Computed values

Crystal & Space group & System & Theory & Calculated bandgap energy [eV] & experiment \\
\hline
Ti1 Zn6 Zr5 & Cmmm & (010) slab, 20.7 Å film & HSE12 & 0.00 & - \\
In4 S1 Se3 & Pm & - & DFT-LDA & 0.32 & - \\
Br1 Cl5 Pt1 Tl2 & I4mm & - & DFT-LDA & 1.48 & - \\
Ga6 Y1 & P4/nbm & (101) slab, 4.6 Å film & r²SCAN & 0.00 & - \\
Al1 Mn1 Pt1 Rh1 & F-43m & (110) slab, 4.3 Å film & HLE17 & 0.00 & - \\
Bi2 In1 Pd6 & - & slab model of the (10-10) surface, about 13 Å thick (on the ordered crystal's own axes), with Ag for the outermost Pd & HSE & 0.00 & - \\
CoAg2Cu3 & P-3m1 & (11-20) surface, 8.0 Å film & HSE12s & 0.00 & - \\
In2 O1 Sc6 & Fm-3m & - & TM & 0.00 & - \\
Co1 Te1 & P4/nmm & two-dimensional (2D) nanosheet, 4 layers & rVV10 & 0.00 & - \\
As2 O1 S2 & P1 & two-dimensional (2D) nanosheet, 1 layer & GW (G0W0 from PBEsol) & 3.83 & - \\
Ga2 Hf1 Zr2 & P4/mbm & (100) slab, 7.2 Å film & HSE & 0.00 & - \\
Mg1 Mn1 Se1 Te1 & Pmm2 & - & HSE & 2.06 & - \\
Cd2 Se3 Zn1 & P3m1 & - & GGA-PBEsol & 0.55 & Cd2 Se3 Zn1 (alloy, P63mc): band gap = 1.99 eV (295 K, photoluminescence) \\
Eu1 Ge3 Pt1 & I4mm & (100) slab, 6.7 Å film & PBEsol+SOC & 0.00 & - \\
As1 Bi1 S3 & Pnma & (010) slab, 5.7 Å film & HSE & 1.78 & - \\
Ca1 Hg2 Mg1 S7 Zn3 & Cm & - & HSE & 2.39 & - \\
Ta1 V1 W4 & P4/mmm & (110) slab, 8.9 Å film & BEEF-vdW & 0.00 & - \\
Te1 Y5 & P4/mmm & - & r²SCAN & 0.00 & - \\
As1 Cs1 H2 O4 & Fdd2 & - & DD-PBE0 & 8.33 & - \\
F3 Ir2 O2 & C2/c & - & HSE & 0.00 & - \\
Ga1 Mg1 Pd1 & P-62m & (10-10) slab, 21.3 Å film & vdW-DF-cx & 0.00 & - \\
AgPbAsS3 & P21/c & - & HSE & 2.05 & - \\
In1 Pt2 Sc1 & - & slab model of the (110) surface, about 9 Å thick, with Mg for the outermost In & HSE & 0.00 & - \\
CoAl12 & Im-3 & - & r²SCAN & 0.00 & - \\
Mg1 Pt2 Sc2 & P4/mbm & (100) slab, 14.9 Å film & GGA-PBEsol & 0.00 & - \\
CmCl3 & P63/m & (10-10) slab, 6.4 Å film & HSE12 & 5.93 & - \\
Pt1 V7 & I4/mmm & (100) slab, 10.5 Å film & HSE & 0.00 & - \\
CsK2I2Br & Cmmm & - & HSE & 4.77 & - \\
Cd3 S3 Te1 Zn1 & Pm & - & r²SCAN & 1.25 & - \\
Ge4 Se1 Te3 & P2/c & (010) slab, 16.5 Å film & HSE & 0.78 & - \\
Ag1 Bi2 F1 O3 & P21/m & (010) slab, 8.9 Å film & r²SCAN & 2.10 & - \\
Ti3Rh & Cmcm & (001) surface, 17.5 Å film & HSE & 0.00 & - \\